First-principles data

At the SCAN+rVV10 level, tetragonal MgS [P4_2/mnm, no. 136] shows a volume per atom of 23 Å^3/atom. In the lab, MgS (Fm-3m) shows a volume of 17.61 Å³/atom (diffraction).
According to PBEsol, tetragonal MgAl2S4 [P-42m, no. 111] has a volume per atom of 21 Å^3/atom. Measurements on MgAl2S4 (Pnma) find a volume of 19.10 Å³/atom (diffraction).
At the r2SCAN level, orthorhombic Ag2O3 [Fdd2, no. 43] shows a volume per atom of 13 Å^3/atom. In experiments on it, the volume is 12.36 Å³/atom (diffraction).
At the PBEsol level, orthorhombic Hf4Nb4ZnIn [Cmmm, no. 65] shows a volume per atom of 19 Å^3/atom.
According to r2SCAN, tetragonal BaPt2Zn2 [I4/mmm, no. 139] has a volume per atom of 21 Å^3/atom.
At the MACE-MPA-0 (machine-learned potential) level, tetragonal ordered Tl2Sb0.5As0.5Bi [I-4, no. 82] shows a volume per atom of 38 Å^3/atom.
According to TPSS, K2TaRuO6 [Fm-3m] (remark: doubtful) has a volume per atom of 12 Å^3/atom.
According to PBEsol, InGaS2 [Ima2] (remark: doubtful: two programs disagree under PBEsol) has a volume per atom of 23 Å^3/atom.
According to HSEsol, Mg2Au2Ga [C2/m] has a volume per atom of 19 Å^3/atom.
According to PET-OMAD-S (machine-learned potential), triclinic Sr2Al2Si2PN5 [P1, no. 1] has a volume per atom of 14 Å^3/atom.
According to PBEsol, BaS3 [Aea2] has a volume per atom of 27 Å^3/atom. Measurements on BaS3 (P21212) find a volume of 24.16 Å³/atom (diffraction).
At the r2SCAN level, Hf3ZrC4 [Pm-3m] shows a volume per atom of 13 Å^3/atom.
At the PBEsol level, cubic CrGe [P2_13, no. 198] ((001) biaxial strain, ε = +1%) shows a volume per atom of 13 Å^3/atom.
At the TM level, tetragonal LaYV2O8 [I-4m2, no. 119] shows a volume per atom of 14 Å^3/atom.
According to SCAN+rVV10, monoclinic TaTiC [Cm, no. 8] has a volume per atom of 13 Å^3/atom.
At the r2SCAN level, tetragonal Ga2AlP2Bi [I-4m2, no. 119] shows a volume per atom of 24 Å^3/atom.